Calculated properties

Al3Rh4Mn (space group Im-3m) by PBE → net magnetization 0.00 Bohr magnetons per atom
ZnCuZr (space group Imma) by r2SCAN → mass density 7.67 g/cm³, energy relative to the most stable decomposition products 33 meV/atom, cohesive energy of the solid 3.93 eV atom⁻¹, N(E_F) 0.59 per eV per atom
SrAgAs (space group P63/mmc) by HSE06 with spin-orbit coupling → calculated VBM–CBM gap 0.29 eV
NiAs-type lanthanum monoiodide by r2SCAN → volume per atom 33.5 Å³/atom [lab value: volume = 32.46 Å³/atom (diffraction)]
ZrNa2Ge2O7 (space group P-1) by HSE06 → volume per atom 13.5 Å³/atom
Mo2Sr3O5I2 (space group I4/mmm) by r2SCAN → E_form -2.24 eV atom⁻¹
Pd3LaSi2 (space group Imma) by r2SCAN → net magnetization 0.04 Bohr magnetons per atom
Ni3Zn2Si (space group P-3m1) by r2SCAN → B_0 187 GPa